First-principles data

According to DFT (LDA), a monoclinic CaYO$_2$Cl(010) slab [C2/m] (5.9 Å film) has an ionization potential of 5.43 eV.
According to PET-OMAD-S (machine-learned potential), tetragonal Y$_2$Sc$_2$Ge$_2$N [I4/mmm] has an elastic constant C44 of 46.24 GPa, a Poisson's ratio (Hill average) of 0.225, a longitudinal speed of sound in a polycrystal of 5.783 km/s, a transverse speed of sound in a polycrystal of 3.446 km/s and an elastic Debye temperature of 422.6 K.
At the DFT (PBEsol) level, the (110) surface plane of cubic RuCo$_2$Al intermetallic [Fm$\bar{3}$m] (8.2 Å film) shows a net moment of 0.91 μB per atom.
According to PET-MAD-S 1.6 (machine-learned potential), a cadmium-for-silver substitution (Cd$_\text{Ag}$) in tetragonal La$_5$Ag intermetallic [P4/mmm] (1 in 4) (remark: doubtful: it relaxed to a cell whose proportions differ from the given one's by over 8%) has a substitution energy of -0.23 eV.
At the hybrid DFT (HSE06) level, an antimony-for-platinum substitution (Sb$_\text{Pt}$) in L12 Pt$_3$In [Pm$\bar{3}$m] (1 in 24) shows a density of states within about 0.4 eV of the Fermi level of 0.360 states/eV per atom.
At the hybrid DFT (HSE06) level, ReMoAu10 [Imm2] shows a density of states within about 0.4 eV of the Fermi level of 0.392 states/eV per atom, a spin polarisation near the Fermi level of -1.63 % and a largest spin moment on one atom of 2.691 μB.
According to DFT (r2SCAN), the (10$\bar{1}$0) surface plane of hexagonal La$_3$Pt$_2$NiIn$_3$ intermetallic [P$\bar{6}$2m] (19.7 Å film) has a density of states within about 0.2 eV of the Fermi level of 0.774 states/eV per atom.
Experiment gives U3O8 (P-31m) a volume of 15.12 Å³/atom (diffraction). According to DFT (PBEsol), trigonal uranous-uranic oxide [P$\bar{3}$1m] has a volume of 13.3 Å³ per atom.